First-principles data

PBE gives AlAgCs2F6 in Fm-3m a volume of 17.2 Å³/atom.
PBEsol gives AlGaIn2O6 in R3 (+3% [11-20] uniaxial strain) a volume of 10.8 Å³/atom.
Experiment gives CoSi2 (Fm-3m) a volume of 12.87 Å³/atom (diffraction). SevenNet-l3i5 (machine-learned potential) gives fluorite-type CoSi2 in Fm-3m a volume of 12.9 Å³/atom.
PET-MAD-S 1.6 (machine-learned potential) predicts that In8P7As in R3 (-1.2% uniaxial strain along [0001]) has a volume of 23.9 Å³/atom.
r²SCAN predicts that stannite SnCdCu2S4 in I-42m (+1.2% isotropic strain within the (001) plane) has a volume of 21.4 Å³/atom.
GFN1-xTB (tight binding) predicts that NbSi3C2Ge2 in P3m1 has a volume of 15.3 Å³/atom.
PBE predicts that Ti3WSi8 in Amm2 (+2% uniaxial strain along [100]) has a volume of 14.4 Å³/atom.
PBEsol gives rutile PtO2 in P42/mnm a volume of 10.9 Å³/atom.
PBE+D3(BJ) gives Sn3PtS5Se3 in Pm a volume of 22.3 Å³/atom.
r²SCAN gives InSbPAs in Pmm2 (remark: doubtful: it relaxed to a cell whose proportions differ from the given one's by over 8%) a volume of 24.1 Å³/atom.
PBEsol predicts that inverse trirutile Mn2TeO6 in P42/mnm (-3% [110] uniaxial strain) has a volume of 10.3 Å³/atom.
SevenNet-0 (machine-learned potential) gives ordered Cd0.75Zn0.25Te in P-43m a volume of 34.6 Å³/atom.